Calculated properties

- Mn3 Pt1 in P6₃/mmc, fixed Mn₃Pb cell: r²SCAN (remark: without LO-TO splitting) ω_max(Γ) 199 1/cm
- infinite-layer SrCuO2 in P4/mmm, +2.25% shear strain between [110] and [001]: vdW-DF-cx (remark: without LO-TO splitting) ω_max(Γ) 515 1/cm; vs experimental value: unstrained SrCuO2 (Cmcm): highest zone-centre phonon 580 cm⁻¹ (single crystal, polarized far-infrared reflectivity fit)
- Ba1 Se1 Sr1 Te1 in R3m: PET-OMat-S+D3(BJ) (machine-learned potential) (remark: without LO-TO splitting) ω_max(Γ) 142 1/cm
- Ru1 Se1 Zr1 in F4̄3m: PET-OMat-S (machine-learned potential) (remark: without LO-TO splitting) ω_max(Γ) 227 1/cm
- Ge1 Si1 Sn1 in P3m1, (0001) biaxial strain, ε = +1%: r²SCAN (remark: without LO-TO splitting) ω_max(Γ) 452 1/cm
- Al1 Ga1 P2 in R3m: r²SCAN (remark: without LO-TO splitting) ω_max(Γ) 443 1/cm
- Ce1 Rb1 S2 in R3̄m, under uniaxial strain of -1.2% in the [11̄00] direction: r²SCAN (remark: without LO-TO splitting) ω_max(Γ) 248 1/cm
- Mg5 S2 Te4 Zn1 in P3m1: r²SCAN (remark: without LO-TO splitting) ω_max(Γ) 374 1/cm
- Hf1 K2 O6 Te1 in Fm3̄m, under uniaxial strain of +2.4% in the [001] direction: r2SCAN+D3(BJ) (remark: without LO-TO splitting) ω_max(Γ) 845 1/cm
- Cd2Sn2BiAs3 in C2: r²SCAN (remark: without LO-TO splitting) ω_max(Γ) 216 1/cm
- chalcopyrite AgGaSe₂ in I4̄2d, at a pressure of 3 GPa: r²SCAN (remark: without LO-TO splitting) ω_max(Γ) 260 1/cm; vs experimental value: AgGaSe2 (I-42d) at ambient pressure: highest zone-centre phonon 252 cm⁻¹ (by infrared spectroscopy)
- Cu1 In1 Pd1 Ti1 in F4̄3m: HSE (remark: without LO-TO splitting) ω_max(Γ) 209 1/cm
- Ge7 Si1 Sn4 in P3m1, (0001) biaxial strain, ε = -3%: r²SCAN (remark: without LO-TO splitting) ω_max(Γ) 374 1/cm
- Cd3 Hg1 O4 in Pm3̄m: PET-MAD-S 1.6 (machine-learned potential) (remark: without LO-TO splitting) ω_max(Γ) 386 1/cm
- Pb1 Si1 Sn2 in I4̄2d, under uniaxial strain of -1% in the [110] direction: r²SCAN (remark: without LO-TO splitting) ω_max(Γ) 327 1/cm
- Au3 Cu1 in Pm3̄m, under uniaxial strain of -3% in the [111] direction: HSE (remark: without LO-TO splitting) ω_max(Γ) 163 1/cm
- TiWVC3 in P3m1: r²SCAN (remark: without LO-TO splitting) ω_max(Γ) 683 1/cm
- SrSnS3 in C2/m: GGA-PBEsol (remark: without LO-TO splitting) ω_max(Γ) 346 1/cm
- Cs1 Na2 Sb1 in Fm3̄m: SOGGA (remark: without LO-TO splitting) ω_max(Γ) 134 1/cm
- KFeF6 in R-3m: r²SCAN (remark: without LO-TO splitting) ω_max(Γ) 680 1/cm
- Cs1 F6 Os1 in R3̄m: GGA-PBEsol (remark: without LO-TO splitting) ω_max(Γ) 664 1/cm
- Al1 H5 K2 in P4/mmm: r²SCAN (remark: without LO-TO splitting) ω_max(Γ) 1516 1/cm
- Cr1 Ta3 in P4/mmm, (100) biaxial strain, ε = +1%: HSE (remark: without LO-TO splitting) ω_max(Γ) 271 1/cm
- Ga1 Li1 S1 Se1 in I2₁2₁2₁: CHGNet 0.3.0 (machine-learned potential) (remark: without LO-TO splitting) ω_max(Γ) 285 1/cm
- Al1 O3 Sc1 in R3c: r²SCAN (remark: without LO-TO splitting) ω_max(Γ) 724 1/cm
- B-V₂O₅ in C2/c, sheared by +4.5% between the [001] and [010] axes: r²SCAN (remark: without LO-TO splitting) ω_max(Γ) 976 1/cm; vs experimental value: unstrained V2O5 (Pmmn): highest zone-centre phonon 992 cm⁻¹ (Raman spectroscopy)
- Al1 N2 Nb4 Si1 in P6̄m2: GGA-PBEsol (remark: without LO-TO splitting) ω_max(Γ) 601 1/cm
- Si4 Sn1 in I4̄m2: LDA (remark: without LO-TO splitting) ω_max(Γ) 481 1/cm
- O1 Ti6 in P3̄1m: SevenNet-l3i5 (machine-learned potential) (remark: without LO-TO splitting) ω_max(Γ) 430 1/cm
- Ag2HgSnS2Te2 in Fmm2: r²SCAN (remark: without LO-TO splitting) ω_max(Γ) 295 1/cm
- TaAuCo in P63/mmc: GGA-PBEsol (remark: without LO-TO splitting) ω_max(Γ) 220 1/cm
- tetragonal YC2 in I4/mmm, -2% biaxial strain in the (001) plane: SOGGA (remark: without LO-TO splitting) ω_max(Γ) 1626 1/cm